How well do first-principles methods describe Na3B3O5(OH)2 (Pnma)?

Volume: measured: 10.16 Å³/atom (diffraction) | calculated: DFT (r2SCAN) 10.01 Å³/atom